GeC3 (space group Imm2) by GFN1-xTB (tight binding) → computed lowest direct band-gap energy E_dir 0.827 eV
6H-SiC (space group P63mc) by HSE06 → computed lowest direct band-gap energy E_dir 4.191 eV [experiment: SiC (cubic, F-43m): smallest direct gap 6.0 eV (300 K)]
HfSn₃O₈ (space group C2/m, #12), on the lattice of HfTi3O8 by HSE03 → computed lowest direct band-gap energy E_dir 4.656 eV
ZrHfO₄ (space group I4̄m2, #119) by GGA-PBEsol → computed lowest direct band-gap energy E_dir 4.217 eV
ZrPtS₄ (space group P2/m, #10), +1.5% biaxial strain in the (100) plane by HSE06@PBE → computed lowest direct band-gap energy E_dir 1.808 eV
Ti₂Se₃S, 2D slab, +4.5% biaxial strain in its plane by PW91 → computed lowest direct band-gap energy E_dir 0.757 eV
Li₂SbVO₆ (space group R3̄, #148), on the lattice of Li2SbNbO6 by HSE06 → computed lowest direct band-gap energy E_dir 3.010 eV
HgBrI (space group P4̄m2, #115) by HSE06@PBE → computed lowest direct band-gap energy E_dir 1.767 eV [experiment: HgBrI (alloy, Cmc21): band gap 2.7 eV (approximate absorption edge from UV-vis diffuse reflectance)]
Sn₂GeSi₃N₈ (space group Pm, #6), -2.4% uniaxial strain along [001] by HSE06@PBE → computed lowest direct band-gap energy E_dir 3.261 eV
Al2AsSb (space group P3m1), +1% biaxial strain in the (0001) plane by GGA-PBEsol → computed lowest direct band-gap energy E_dir 0.209 eV
Cd₃ZnS₄ (space group Pm, #6) by GGA-PBEsol → computed lowest direct band-gap energy E_dir 1.172 eV
Ba₂ZrTiO₆ (space group P4mm, #99), started as P4mm by HSEsol → computed lowest direct band-gap energy E_dir 3.927 eV
PZT 50/50 (space group Pmm2, #25) by HSE06 → computed lowest direct band-gap energy E_dir 3.711 eV
Zn3S2Se (space group P3m1), at 3 GPa by GW (G0W0@PBEsol) → computed lowest direct band-gap energy E_dir 2.740 eV
HfPtS₂Se₂ (space group Pm, #6), +2.25% shear strain between [010] and [100] by GW (G0W0@PBE) → computed lowest direct band-gap energy E_dir 1.391 eV
rubidium lead bromide (space group Pm3̄m, #221), at 2 GPa by LDA → computed lowest direct band-gap energy E_dir 0.742 eV
SnGeSTe (space group R3m, #160) by B3LYP → computed lowest direct band-gap energy E_dir 0.939 eV
PbSb2O6-type SrSb2O6 (space group P-31m) by GGA-PBE → computed lowest direct band-gap energy E_dir 2.537 eV
W₂S₃Se (space group Cm, #8), -1.5% uniaxial strain along [010] by HSE06@PBE → computed lowest direct band-gap energy E_dir 1.960 eV
Cd2ZnCl6 (space group C2/m), -0.8% biaxial strain in the (010) plane by HSE06@PBE → computed lowest direct band-gap energy E_dir 5.014 eV
anatase-type SnO2 (space group I41/amd) by PBE+D3 → computed lowest direct band-gap energy E_dir 1.743 eV [experiment: SnO2 (rutile, P42/mnm): band gap 3.59 eV (direct forbidden)]
lithium zinc phosphate (space group I4̄, #82), +2% uniaxial strain along [001] by GLLB-SC → computed lowest direct band-gap energy E_dir 8.185 eV
TiPBr (space group P3m1), -1.5% biaxial strain in the (0001) plane, other dimensions held by GW (G0W0@PBE) → computed lowest direct band-gap energy E_dir 1.786 eV
BaBrI (space group F4̄3m, #216) by GW (G0W0@LDA) → computed lowest direct band-gap energy E_dir 5.942 eV [experiment: BaBrI (Pnma): optical gap 5.3 eV (78 K)]
Sn₄S₇Se (space group R3m, #160) by r²SCAN → computed lowest direct band-gap energy E_dir 1.250 eV
w-boron nitride, +1% uniaxial strain along [0001] by GGA-PBEsol → computed lowest direct band-gap energy E_dir 8.145 eV [experiment: BN (hexagonal (layered), P63/mmc): smallest direct gap 6.42 eV (film, 300 K, photocurrent excitation spectroscopy)]
orthorhombic sodium hydroxide, at 6 GPa by GW (G0W0@PBE) → computed lowest direct band-gap energy E_dir 6.755 eV
KLiTaNbO₆ (space group R3, #146) by HSE06@PBE → computed lowest direct band-gap energy E_dir 4.587 eV
B-tantalum pentoxide, +2.25% biaxial strain in the (010) plane by r2SCAN+rVV10 → computed lowest direct band-gap energy E_dir 3.558 eV [experiment: unstrained Ta2O5 (Amm2): band gap 4.0 eV (powder, diffuse reflectance)]
Ti2SiGeO8 (space group Immm), +0.5% biaxial strain in the (001) plane by HSE06 → computed lowest direct band-gap energy E_dir 2.787 eV
MoSeTe, sheet by HSE06 → computed lowest direct band-gap energy E_dir 1.773 eV
tetragonal yttrium niobate (space group I4₁/a, #88) by HSE06 → computed lowest direct band-gap energy E_dir 5.638 eV [experiment: YNbO4 (monoclinic fergusonite, C2/c): band gap 4.55 eV (powder, UV-vis diffuse reflectance)]